DFT results

With EAM (force field), we obtain for W3Fe (No. 225) a lowest Γ-point phonon frequency excluding acoustic modes (imaginary reported as negative) of 188.9 cm^-1. Calculations on PbSnGe2F8 (No. 1) with SevenNet-l3i5 (machine-learned potential) (remark: doubtful: it includes the strain energy of another functional's geometry) yield an enthalpy of mixing ΔH_mix from the P21 end members SnGeF4 and PbGeF4 of 3.105 meV/atom. With BLYP, we obtain for TlCu2Se2(100) (No. 139) (3.8 Å film) a density of states N(E) averaged over approximately EF ± 0.2 eV of 0.303 states/eV per atom. With DFT-r2SCAN, we obtain for an Au substitutional on Mg in GaScMgO4 (No. 160) (1 in 4) a total spin moment per cell of 0.999 Bohr magnetons and a highest spin moment of any atom of 0.479 Bohr magnetons. With rev-vdW-DF2, we obtain for orthorhombic germanium(II) sulfide a length of lattice vector a of 10.62 Å, a unit-cell edge length b of 3.687 Å, a c of 4.293 Å, a calculated density of 4.137 g/cc, a nearest-neighbor distance averaged over all atoms of 2.459 Å and a mean interlayer distance of 5.310 Å. When it is measured, a = 10.47, b = 3.641, c = 4.297 Å (diffraction, on the paper's own axes) and the density is 4.24 g/cm³ (orthorhombic, single crystal, calculated from X-ray cell). With DFT-r2SCAN, we obtain for neutral antisite Mg on the Cd sublattice in CdMgSSe (No. 156) (36-atom cell) a mean outward NN displacement Δr around the defect of -0.078 Å and a maximum host-atom displacement Δr_max of 0.083 Å. With DFT (LDA), we obtain for a neutral missing Zr atom (site 1 of 2) in Zr2Hf3S3Se7 (No. 156) (45-atom cell) (remark: doubtful: the moment doesn't fit the electron count, so bands are partly filled on this k-mesh) a total spin moment per cell of 1.057 Bohr magnetons and a highest spin moment of any atom of 0.165 Bohr magnetons. Calculations on W2MoO9 (P-3m1) with PET-OMat-S (machine-learned potential) yield a mean atomic volume of 14.2 Å3/atom. Calculations on Ba4TeSe3 (No. 221) with MACE-MPA-0+D3(BJ) (machine-learned potential) yield a mean atomic volume of 37.7 Å3/atom. Calculations on AlCuNi (No. 156) with DFT (LDA) yield a density of states N(E) averaged over approximately EF ± 0.4 eV of 0.552 states/eV per atom. With DFT-PBEsol, we obtain for a Mn substitutional on Os in marcasite-type OsAs2 (under +0.5% of biaxial strain in the (010) plane, 1 in 8) a length of lattice vector a of 5.455 Å, a unit-cell edge length b of 6.165 Å, a c of 3.025 Å, a mean distance between the dopant and its 6 nearest neighbours of 2.425 Å and a relative variation of the volume per atom of -0.270 %. With DFT-PBEsol, we obtain for a neutral Se vacancy in MoOSe (P213) (24-atom cell, from the pure elements) an E_form of 1.31 eV.